Fe₂Co₃Pd₃ (P4̄m2), neutral cobalt monovacancy (next to 2 Co, 4 Fe and 6 Pd), 32-atom host supercell
functional: DFT (r2SCAN)
mean outward shift of the defect site's first shell of neighbours: -0.017 Å
largest shift of a host atom: 0.061 Å

Au₃Ag₇ (P1̄), platinum at the gold position (next to 10 Ag and 2 Au), on 1 of 9 sublattice sites
functional: DFT (r2SCAN)
lattice constant a: 4.120 Å
lattice constant b: 5.780 Å
lattice constant c: 7.648 Å
mean distance from the doped site to its 12 nearest neighbours: 2.880 Å
change in volume per atom: -0.589 %

Ge₃S₂Se (P2₁/m), tellurium at the sulfur position (site 2 of 2), on 1 of 8 sublattice sites
functional: hybrid DFT (HSE06)
computed widest gap near the Fermi level: 0.652 eV
computed gap between filled and empty levels: 0.652 eV

Cr3Si-type Ti₃Pt, molybdenum at the titanium position, on 1 of 24 sublattice sites
functional: DFT (PBEsol)
density of states within about 0.4 eV of the Fermi level: 1.117 states/eV per atom

ZrCo₂Al (Fm3̄m)
functional: HSE12s
density of states within about 0.2 eV of the Fermi level: 0.329 states/eV per atom
spin polarisation near the Fermi level: -26.14 %
largest spin moment on one atom: 1.793 μB

Al2O3 (Pm), neutral Al vacancy (site 5 of 6), 30-atom cell
functional: DFT (PBEsol)
computed widest gap near the Fermi level: 4.293 eV
computed gap between filled and empty levels: 0.000 eV
expt.: undoped Al2O3 (R-3c): band gap 9.57 eV (at an unstated temperature, by vacuum ultraviolet spectroscopy)

ordered Rb₁.₅K₀.₅NaBi (P3m1), tin at the bismuth position (site 1 of 2), on 1 of 8 sublattice sites
functional: r2SCAN+rVV10
remark: doubtful: it includes the strain energy of another functional's geometry
substitution energy: 1.55 eV

ordered Cd₀.₁₂₅Zn₀.₈₇₅S₀.₇₅Te₀.₂₅ (Cm)
functional: hybrid DFT (HSE06)
computed widest gap near the Fermi level: 1.776 eV
computed gap between filled and empty levels: 1.776 eV

KTlI₂ (C2/m)
functional: PET-OMAD-S (machine-learned potential)
bulk modulus: 14 GPa

Co₈Si (I4/mmm)
functional: r2SCAN+rVV10
remark: doubtful: it includes the strain energy of another functional's geometry
formation energy: -0.08 eV per atom

Sr2CaV2O8 (Cm)
functional: vdW-DF3-opt2
computed band gap: 3.65 eV

KZnP (P6₃/mmc), (112̄0) slab, 8.1 Å thick
functional: r2SCAN+rVV10
electron affinity: 2.19 eV

RbHoS₂ (R3̄m)
functional: TM
remark: not the ground state
largest spin moment on one atom: 3.885 μB

RbK₂TlCl₄ (P2/m), selenium at the chlorine position (next to 3 K, 1 Rb and 2 Tl), on 1 of 16 sublattice sites
functional: MACE-MPA-0 (machine-learned potential)
substitution energy: 2.55 eV

K₂MnHgCl₆ (P1̄)
functional: r2SCAN+rVV10
remark: not the ground state; doubtful: the cells may differ in a second way, such as a distortion that only some of them made, so their differences needn't come from the stated change
computed band gap: 1.43 eV

Pb₅Sn₂S₅Se₂ (Cm), bismuth at the lead position (site 1 of 5), on 1 of 15 sublattice sites
functional: MS2
remark: doubtful: it includes the strain energy of another functional's geometry
substitution energy: 1.00 eV

TaMoS₃Se (P3̄m1), neutral selenium monovacancy, 36-atom host supercell
functional: hybrid DFT (HSE06)
density of states within about 0.4 eV of the Fermi level: 0.211 states/eV per atom

K6H4ClF (C2/m)
functional: hybrid DFT (HSE06)
formation energy: -0.94 eV per atom

Sn₃Pt₂S₁₀ (C2/m), two-dimensional crystal, number of layers: 1
functional: HISS
electron affinity: 4.48 eV

fcc ruthenium monohydride, (110) slab, 9.8 Å thick
functional: DFT (r2SCAN)
work function: 4.42 eV

Ti2Mn2Rh2GaAl (P-4m2), neutral Al-on-Ga antisite, 32-atom cell
functional: r2SCAN+rVV10
remark: doubtful: the cells may be in different spin or electronic states, so their differences needn't come from the stated change
density of states within about 0.4 eV of the Fermi level: 0.541 states/eV per atom
spin polarisation near the Fermi level: -60.36 %
net spin moment of the cell: 8.257 μB
largest spin moment on one atom: 1.666 μB

ordered Hf₀.₇₅Ti₀.₂₅S₁.₂₅Se₀.₇₅ (Cm), two-dimensional crystal, 2L
functional: mBEEF
electron affinity: 5.63 eV

ScSb3Se3Te3 (Cm), Pb substituting for Sb (site 2 of 3), 1 in 9
functional: rVV10
remark: doubtful
net spin moment of the cell: 0.318 μB
largest spin moment on one atom: 0.030 μB

Y₂Co₃ZnGe₄ (C222), lutetium at the yttrium position, on 1 of 6 sublattice sites
functional: PET-OMat-S (machine-learned potential)
substitution energy: 0.26 eV